[PBEsol+U] Nd2Ni2GeSi (space group P-6m2): volume = 19.3 Å³ per atom
[PBEsol] cadmium cyanamide (space group I4̄2d): volume = 16.6 Å³ per atom [experimental value: CdCN2 (R-3m): volume 13.10 Å³/atom (diffraction)]
[PBEsol] Sc2GaN3 (space group I4/mmm): volume = 10.7 Å³ per atom
[PET-OMAD-S (machine-learned potential)] Al₂Hf₃B₄ (space group R32): volume = 12.2 Å³ per atom
[PBEsol] ScNiCu (space group Cmcm): volume = 14.2 Å³ per atom
[WC] Co₂YB₂ (space group I4/mmm): volume = 11.5 Å³ per atom [experimental value: volume 11.84 Å³/atom (diffraction)]
[rVV10] AuAgN₄Te₂ (space group P1̄), +1.5% axial strain in the [010] direction: volume = 26.5 Å³ per atom
[PET-MAD-S 1.6 (machine-learned potential)] magnesium cyanamide (space group R3̄m), -2% axial strain in the [112̄0] direction: volume = 10.7 Å³ per atom
[r2SCAN+D3(BJ)] NbScB₂ (space group Amm2): volume = 12.1 Å³ per atom
[r2SCAN+D3(BJ)-ATM] Sc₃Y₅O₄ (space group C2): volume = 18.3 Å³ per atom
[PBEsol] ordered Zn₀.₈Hg₀.₂Se₀.₂Te₀.₈ (space group I4̄): volume = 27.8 Å³ per atom
[rMS-RPBEl] SnSi3 (space group Pmma), -2% uniaxial strain along [001]: volume = 23.4 Å³ per atom
[PET-OMat-S+D3(BJ) (machine-learned potential)] scandium dioxide (space group C2/m): volume = 10.6 Å³ per atom
[LDA] Co₂LaB₂ (space group I4/mmm), under 3 GPa pressure: volume = 12.3 Å³ per atom
[PBEsol] SnTiBa₂O₆ (space group Fm3̄m), under 3 GPa pressure: volume = 13.0 Å³ per atom
[TM] Mg2GeSe4 (space group Fd-3m), at 4.5 GPa: volume = 21.3 Å³ per atom